Calculated properties

When Cu3Au-type TaIr3 is calculated with PBE, the average DOS within approximately ±0.2 eV of the Fermi level is 0.373 states/eV per atom, the average Fermi velocity is 5.905 10⁵ m/s, the G_Hill is 207.9 GPa, the polycrystalline Young's modulus (Hill) is 514.6 GPa, the C11 is 533.5 GPa and the C12 is 223.5 GPa.

When W3MoGeSi7 in Pm is calculated with vdW-DF-cx (remark: doubtful: it includes the strain energy of another functional's geometry), the formation energy is -0.36 eV per atom.

We ran SevenNet-l3i5 (machine-learned potential) on Ba2SrTi3O9 in Cm and found that its volume per atom is 13.2 A^3/atom.

We ran HSE06@PBE on Tl2SnF6 in P-3m1 and found that its calculated Eg^dir is 5.585 eV.

When zinc-blende ZnS in F-43m is calculated with PBE, the calculated Eg^dir is 2.019 eV. Measurements on ZnS (F-43m) find a band gap of 3.6 eV (sphalerite).

When W2CO in Cc (at p = 6 GPa) is calculated with PET-OMat-S (machine-learned potential), the volume per atom is 11.3 A^3/atom.

When 4H-Ge in P6_3/mmc is calculated with PBE, the bulk elastic modulus is 59 GPa. When Ge (Fd-3m) is measured, the bulk modulus is 74 GPa (ultrasonic transit times to 6 GPa).

We ran PBE on CsCl-type LuHg in Pm-3m and found that its average DOS within approximately ±0.2 eV of the Fermi level is 0.684 states/eV per atom, its average Fermi velocity is 5.390 10⁵ m/s, its G_Hill is 28.67 GPa, its polycrystalline Young's modulus (Hill) is 75.77 GPa, its C11 is 93.42 GPa and its C12 is 59.37 GPa.

When AgInTe2 in R-3m is calculated with r2SCAN+D4, the formation energy is -0.27 eV per atom. Experiment gives AgInTe2 (I-42d) a formation enthalpy of -115 kJ/mol (at 298 K, by electromotive force measurements).

We ran MACE-MPA-0 (machine-learned potential) on Ga3AlO6 in R3 and found that its formation energy is -2.28 eV per atom.

When Zn2SSe in P-4m2 is calculated with PBEsol, the volume per atom is 20.8 A^3/atom.

When LiCuO in C2/c (at p = 2.5 GPa) is calculated with r2SCAN, the calculated Eg is 0.47 eV.